Formula, Space group, System, measured, Functional, Volume [Å³ per atom]
CsRbPaF7, P2/c, -, -, r²SCAN+rVV10, 20.7
LaAsS, Pnma, -, -, r²SCAN, 24.3
Na4Cu6O5, P-62c, -, -, r²SCAN, 13.6
LiTlBaMgF6, F-43m, -, -, HSE, 13.6
1T-niobium(IV) telluride, -, -, NbTe2 (C2/m): volume 26.20 Å³/atom (diffraction), r²SCAN+D4, 27.5
Au3GaSCl4, Cmcm, NSP calculation, -, GGA-PBE, 36.8
KNi2P2, P4/mmm, -, -, r²SCAN+rVV10, 17.8
AgBaSeF, P4/nmm, -, -, r²SCAN, 22.5
Cs2NaPd3Tl4, R3m, -, -, r²SCAN, 31.6
Eu2Ni3Ir, P63/mmc, -, -, r²SCAN, 16.5
NaFe5O8, Pmna, -, -, r²SCAN+U, 10.8
KCu2O3, Cmmm, -, -, r²SCAN, 14.6
SbAsF8, P21/m, -, volume 15.48 Å³/atom (diffraction), r²SCAN+D4, 15.2
Fe2CuGe2, Pmma, -, volume 13.39 Å³/atom (diffraction), GGA-PBE, 13.4
SrTa2O6, P-3, -, SrTa2O6 (Pnma): volume 13.12 Å³/atom (diffraction), GGA-PBE, 14.8
ZrP2, Pnma, -, volume 16.69 Å³/atom (diffraction), DFT-LDA, 15.9
thallium vanadium sulfide, I-43m, -, volume 26.41 Å³/atom (diffraction), r²SCAN+rVV10, 26.4
Cs3NiO2(O2), P-1, -, -, r²SCAN+U, 22.6
YRh3Ga2, P-3m1, -, -, r²SCAN, 15.7
GdZnON, R-3m, -, -, r²SCAN+rVV10, 13.1
HfGeTe, P4/nmm, -, volume 21.22 Å³/atom (diffraction), r²SCAN+rVV10, 21.2
(N2)(S8)2(AsNS2Cl2)(S2Cl2), P1, -, -, r²SCAN+D4, 27.6
InGa3N4, Pmn21, -, -, HSE, 12.3
MoCrB4, R3m, -, -, r²SCAN, 8.4